DFT results

| Compound | Space group | System | experiment | Method | Remark | Result |
|---|---|---|---|---|---|---|
| monoclinic zirconium platinum selenide (ZrPtSe<sub>4</sub>) | P2/m, monoclinic | +1.5% [100] uniaxial strain | - | PBE+D3(BJ) | - | ΔE vs. the undeformed cell 0.557 meV atom⁻¹; axial stress under uniaxial loading (tensile positive) 0.558 GPa |
| RuPdNi2Ge4 | Pm | - | - | GGA-PBE | - | DOS within ~0.2 eV of E<sub>F</sub> 0.321 states/eV per atom |
| tetragonal FePdNiPt intermetallic | P4/mmm, tetragonal | (001) biaxial strain, ε = -1.2% | - | GGA-PBEsol | - | unit cell dimension a 3.730 Å; cell length c 7.436 Å; theoretical density 13.36 g/cc; mean nearest-neighbour (NN) spacing 2.567 Å; shortest Ni–neighbor distance in the first coordination shell 2.542 Å; distance from Ni to its farthest first-shell neighbor 2.637 Å |
| tetragonal Mg<sub>3</sub>SSe<sub>2</sub> | I-4m2, tetragonal | - | - | r2SCAN meta-GGA | - | lowest q = 0 optical phonon frequency ν<sub>opt</sub> (minus sign if imaginary) 78.63 cm⁻¹ |
| HfSnTe4 | - | sheet | - | GGA-PBE | - | ΔH<sub>f</sub> -0.44 eV per atom |
| orthorhombic aluminum tantalum oxide (AlTaO<sub>4</sub>) | Cmmm, orthorhombic | pressure: 6 GPa | - | PET-OMAD-S (machine-learned potential) | without LO-TO splitting | top zone-centre optical mode 861 cm⁻¹ |
| hexagonal MoSeTe | P6<sub>3</sub>mc, hexagonal | pressure: 2 GPa | - | rev-vdW-DF2 | - | electron effective mass m* 0.50 m0 |
| tetragonal HfN<sub>8</sub>Si<sub>5</sub> | I-4, tetragonal | - | - | GGA-PBE | - | electron effective mass m* 0.46 m0 |
| orthorhombic indium gallium phosphide (InGa<sub>2</sub>P<sub>3</sub>) | Cmc2<sub>1</sub>, orthorhombic | +1% [100] uniaxial strain | - | HSE06@PBE | - | calculated direct gap E<sub>g</sub>,dir 1.798 eV |
| trigonal AlAsIn<sub>2</sub>Sb<sub>2</sub> | P3m1, trigonal | - | - | PBE+D3 | - | ΔH<sub>f</sub> -0.17 eV per atom |
| rhombohedral lead hafnium zirconium oxide (Pb<sub>2</sub>HfZrO<sub>6</sub>) | R3m, rhombohedral | pressure: 6 GPa | - | SevenNet-0 (machine-learned potential) | - | volume per atom 14.3 Å3/atom |
| cubic calcium zinc sulfide (Ca<sub>3</sub>ZnS<sub>4</sub>) | Pm-3m, cubic | - | - | SevenNet-0 (machine-learned potential) | - | compression modulus 64 GPa |
| cubic BaBiNaO<sub>6</sub>Ti | F-43m, cubic | - | - | r2SCAN meta-GGA | - | volume per atom 13.3 Å3/atom |
| orthorhombic GeN<sub>2</sub>Sn | Ima2, orthorhombic | (001) biaxial strain, ε = +0.5% | - | GGA-PBEsol | - | calculated band gap 0.62 eV |
| zinc-blende GaP | F-43m | at 4 GPa | GaP (F-43m) at ambient pressure: smallest direct gap 2.78 eV (E0 end point of the alloy series) | HSE06@PBE | - | calculated direct gap E<sub>g</sub>,dir 2.883 eV |
| BaSi | Cmcm | - | - | DFT-LDA | doubtful | Fermi velocity averaged over the Fermi surface 3.104 10⁵ m/s |